[r2SCAN+U] CrCuO6Te (100) surface (Pnn2): WF = 6.80 eV
[r2SCAN+U] Ca2O3V (10-12) surface (P-3m1), on: cation: adsorption energy of atomic oxygen on a metal or metalloid cation = -0.71 eV
[HSE] herzenbergite (stannous sulfide): theoretical bandgap = 1.11 eV [measured: band gap = 1.15 eV (orthorhombic layered, 80 K, optical absorption)]
[r²SCAN] OPbZr3 (Cmcm): E_f = -1.25 eV atom⁻¹
[r²SCAN] La6O12W (R-3): bulk modulus = 132 GPa
[r²SCAN] Ge4Hf2Ti3 (P2_1/c): average vacancy-set energy = 2.20 eV
[r²SCAN] Co2FeSn3 (212) surface (Pmma): WF = 4.43 eV
[HSE] Ca2Cu2HfS5 (C2/m): theoretical smallest valence-to-conduction band separation at the same k-point = 1.79 eV, volumetric mass density = 4.19 g/cc, energy relative to the most stable decomposition products = 86 meV atom⁻¹
[r²SCAN] FeSi-type osmium monosilicide (P2_13): theoretical bandgap = 0.62 eV [measured: band gap = 0.34 eV (cubic)]
[r²SCAN] Cr5W3 (013) surface (Amm2): surface energy γ = 3.20 J m-2
[r²SCAN] La5Sb3 (11-22) surface (P6_3/mcm): surface energy γ = 0.78 J m-2
[HSE] Ba17Cr12PbS36 (C2) (remark: the magnetic order is undecided): largest local moment = 2.89 μB, spontaneous magnetization = 0.00 T